Computed values

(Zn, Zr)-codoped w-AlN with Zn on 8.33% and Zr on 8.33% of cation sites, film orientation (0001), -3% biaxial strain, Al₄₀Zn₄Zr₄N₄₈ simulation cell, one quasi-random structure; r²SCAN (remark: not checked against measurements); unit-cell dimension a 3.074 Å; c lattice parameter 5.121 Å
perovskite CaTiO₃ supercell of 8 formula units with 1 Ca replaced by Ti and another 1 Ca removed, lowest arrangement found, stress-free, space group Pmm2, pseudocubic axes a ≤ b ≤ c; PBEsol (remark: not checked against measurements); length of lattice vector a 3.739 Å; length of lattice vector b 3.765 Å; unit cell parameter c 3.865 Å; formula-unit volume 54.42 Å3; average cation–anion–cation bond angle between linked octahedra 149.5 °
delta-Al₃Pd₂; r²SCAN; length of lattice vector a 4.218 Å; unit-cell parameter c 5.162 Å [observed: a = 4.21, c = 5.15 Å]
(Li, Al)-codoped w-ZnO with Li on 16.7% and Al on 16.7% of cation sites, zero external stress, random alloy modelled by one Zn₃₂Li₈Al₈O₄₈ SQS; HSE06 (remark: not checked against measurements); unit-cell dimension a 3.207 Å; c lattice parameter 5.111 Å
hexagonal wurtzite GaN having Mg on 12.5% of its cation sites and compensating vacancies on 4.17% of its N sites, zero external stress, random alloy modelled by one Ga₄₂Mg₆N₄₆ SQS; r2SCAN+rVV10 (remark: not checked against measurements); unit-cell dimension a 3.210 Å; c lattice parameter 5.204 Å
GaNb4S8 (F-43m); r²SCAN; length of lattice vector a 10.034 Å [observed: a = 9.987 Å (50 K, diffraction)]
polar orthorhombic (Pca21) HfO2, (111) film at -1% biaxial strain; r²SCAN (remark: not checked against measurements); unit-cell dimension a 5.222 Å; unit-cell dimension along the b axis 5.011 Å; c lattice parameter 5.043 Å
polar orthorhombic (Pca21) ZrO2 with Ba on 6.25% of the cation sites and compensating vacancies on 3.12% of the O sites, (001) film at +2% biaxial strain, one quasi-random Zr30Ba2O62 cell; r2SCAN+rVV10 (remark: not checked against measurements); unit-cell dimension a 5.422 Å; unit-cell dimension along the b axis 5.157 Å; c lattice parameter 5.088 Å
anatase TiO2 with 1 Sr for Ti and 2 Ta for Ti in 8 formula units, lowest arrangement found, stress-free, space group P1, the ideal anatase cell's axes a ≤ b; LDA (remark: not checked against measurements); length of lattice vector a 3.737 Å; length of lattice vector b 3.775 Å; unit cell parameter c 10.495 Å; formula-unit volume 36.99 Å3; largest deviation of α, β or γ from 90° 1.6 °
polar orthorhombic (Pca21) ZrO2 with Sc on 3.12% of the cation sites and Ta on 3.12% of the cation sites, stress-free, one quasi-random Zr30ScTaO64 cell; HSE06 (remark: not checked against measurements); unit-cell dimension a 5.263 Å; unit-cell dimension along the b axis 5.050 Å; c lattice parameter 5.077 Å
wurtzite AlN with In on 4.17% of the cation sites, stress-free, one quasi-random Al46In2N48 cell; LDA (remark: not checked against measurements); unit-cell dimension a 3.105 Å; c lattice parameter 4.978 Å
(Ca, Hf)-codoped w-AlN with Ca on 16.7% and Hf on 16.7% of cation sites, zero external stress, random alloy modelled by one Al₃₂Ca₈Hf₈N₄₈ SQS; r²SCAN (remark: not checked against measurements); unit-cell dimension a 3.302 Å; c lattice parameter 5.154 Å